DFT results

[PBEsol] AuCu3-type Pd3Sc: electron-phonon coupling constant λ = 0.246, electrons' mean free path at 300 K = 14.24 nm
[r²SCAN] B1 CTa, at 16 GPa: electron-phonon coupling constant λ = 0.833, electrons' mean free path at 300 K = 4.595 nm [experiment: CTa (rock salt, Fm-3m) at ambient pressure: electron–phonon coupling constant = 0.65 (powder, by McMillan's formula, specific heat and Tc with McMillan formula)]
[PBEsol] rhombohedral Sb (R-3m, rhombohedral), (10-10)-plane biaxial strain: +2%, cell clamped out of plane (remark: doubtful): electron-phonon coupling constant λ = 0.155, electrons' mean free path at 300 K = 29.32 nm
[r²SCAN] antiperovskite La3AlN (Pm-3m), on the lattice of La3InN: electron-phonon coupling constant λ = 0.362, electrons' mean free path at 300 K = 6.039 nm
[r²SCAN] Pd: electron-phonon coupling constant λ = 0.393, electrons' mean free path at 300 K = 7.833 nm
[PBEsol] KSn (Cmcm, orthorhombic): electron-phonon coupling constant λ = 0.274, electrons' mean free path at 300 K = 7.804 nm
[PBEsol] rutile-type O2Ru, +1% axial strain along [110] at fixed cross-section: electron-phonon coupling constant λ = 1.057, electrons' mean free path at 300 K = 4.247 nm
[r²SCAN] bcc Na: electron-phonon coupling constant λ = 0.163, electrons' mean free path at 300 K = 47.54 nm [experiment: electron–phonon coupling constant = 0.16 (recommended thermodynamic lambda)]